Crystal; Symmetry; Functional; Shear modulus [GPa]; Young's modulus [GPa]; Poisson ratio; Density [g/cm³]; Hydrostatic bulk modulus [GPa]; Universal anisotropy index; lab value
Bi4SiTe7; P-3m1; r2SCAN+rVV10; 20.9; 51.3; 0.23; 7.34; 30.0; 1.5; -
HfTi₅N₆; C2/m; r2SCAN; 186; 458; 0.23; 7.03; 287; 0.12; -
YSc3(BO3)4; P-1; r2SCAN; 76.8; 200; 0.30; 3.64; 162; 0.84; -
La₄Rh₂Ir; Fdd2; r2SCAN; 16.6; 45.4; 0.37; 7.91; 57.8; 0.55; -
soddyite (U₂SiO₈·2H₂O); -; r2SCAN; 29.9; 77.1; 0.29; 5.13; 59.6; 0.56; density = 5.088 g/cm³ (soddyite, from X-ray cell)
calcium stannate; P2₁/c; r2SCAN; 50.9; 135; 0.33; 5.33; 126; 2.0; "CaSnO3 (GdFeO3-type perovskite, Pnma): bulk modulus = 163 GPa (isothermal, from high-pressure compression); CaSnO3 (Pnma): shear modulus = 88 GPa (powder, ultrasonic interferometry); CaSnO3 (perovskite type, Pnma): density = 5.572 g/cm³ (X-ray cell volume)"
AgAuCd2; Fm-3m; r2SCAN; 17.8; 50.4; 0.42; 11.7; 98.9; 26; -
BaNiPu₂S₄; Cmcm; r2SCAN; 37.5; 95.1; 0.27; 7.28; 67.9; 0.25; -
Co2NiPt; P4/mmm; r2SCAN; 95.7; 251; 0.31; 12.8; 224; 2.4; -
CaRuPtSi₂; I4̄m2; r2SCAN; 89.7; 221; 0.23; 7.73; 136; 0.23; -
anti-B-sesquioxide-type magnesium nitride; -; r2SCAN; 76.9; 191; 0.24; 2.91; 121; 1.4; Mg3N2 (Ia-3): density = 2.71 g/cm³ (specific gravity)
praseodymium chromite; Pnma; r2SCAN+U; 98.9; 253; 0.28; 6.85; 187; 0.21; density = 6.949 g/cm³ (perovskite, from unit-cell volume)
La₂ScSi₂; P4/mbm; r2SCAN; 48.0; 118; 0.22; 4.92; 70.6; 0.48; -
Ba₂Ca₄Bi₃F₂; I4/mmm; r2SCAN+rVV10; 26.3; 64.6; 0.23; 5.64; 39.7; 0.37; -
Mg₂RhGa; P6₃/mmc; r2SCAN; 36.6; 96.5; 0.32; 5.26; 84.2; 0.22; -
TiTa₃C₄; Pm3̄m; r2SCAN; 233; 564; 0.21; 12.2; 323; 0.16; -